TaNbAu4 (Cmmm) by DFT (r2SCAN) => calculated energy gap 0.00 eV
BaCu2Sn (P6_3/mmc) by hybrid DFT (HSE06) => calculated energy gap 0.00 eV
CsRbAg2Br4 (P4/mmm) by hybrid DFT (HSE06) => calculated energy gap 1.31 eV
RhTaO4 (P2/c) by hybrid DFT (HSE06) => calculated energy gap 2.31 eV
Cs4CeO4 (C2/m) by hybrid DFT (HSE06) => calculated energy gap 3.47 eV
Pd5Cu2Te (I4/mmm) by hybrid DFT (HSE06) => calculated energy gap 0.00 eV
KY2CuS4 (Cmcm) by hybrid DFT (HSE06) => calculated energy gap 1.94 eV
BaFeCoAs2 (I-4m2) by DFT (r2SCAN) => calculated energy gap 0.00 eV
C12H10N2S2Sn (P-1) by r2SCAN+rVV10 => calculated energy gap 2.08 eV
La2MnSnSe5 (Cmc21) by r2SCAN+rVV10 => calculated energy gap 0.71 eV
Na6MgBr6Cl2 (Fm-3m) by r2SCAN+rVV10 => calculated energy gap 5.23 eV
K3TcO4 (Pmn2_1) by hybrid DFT (HSE06) => calculated energy gap 2.40 eV
Rb3Sr(PO4)2 (C2/m) by hybrid DFT (HSE06) => calculated energy gap 1.16 eV
BaSe3 (C2/m) by hybrid DFT (HSE06) => calculated energy gap 0.00 eV [lab value: BaSe3 (P-421m): band gap 1.6 eV (powder, optical absorption edge)]
PbBi6O12 (R-3) by DFT (r2SCAN) => calculated energy gap 0.00 eV
Y5SbTe4 (I4/mmm) by hybrid DFT (HSE06) => calculated energy gap 0.00 eV